Computed values

As measured, undoped Ta4Ba5O15 (P-3m1) has a band gap of 4.5 eV (powder, diffuse reflectance). hybrid DFT (HSE06) predicts that the point defect Ru_{Ta} (3-fold site) in Ta4Ba5O15 (#164) (1 out of 4) has a calculated largest energy gap near the Fermi level of 2.769 eV, a calculated energy gap between occupied and unoccupied states of 2.769 eV, a total magnetic moment per cell of 3 Bohr magnetons and a highest spin moment of any atom of 1.577 Bohr magnetons.

WC predicts that the neutral point defect P_{i} in PdRb2P2 (#63) (30-atom supercell) (remark: doubtful) has a calculated largest energy gap near the Fermi level of 0.306 eV.

hybrid DFT (HSE06) gives the point defect Mg_{Cu} (9-fold site) in Cu3KSe2 (#12) (1 out of 18) a calculated largest energy gap near the Fermi level of 0.713 eV and a calculated energy gap between occupied and unoccupied states of 0.000 eV.

DD-r²SCANH gives the neutral point defect Va_{Te} in Zn2Mg2Se3Te (#8) (32-atom supercell) a calculated largest energy gap near the Fermi level of 2.882 eV and a calculated energy gap between occupied and unoccupied states of 2.882 eV.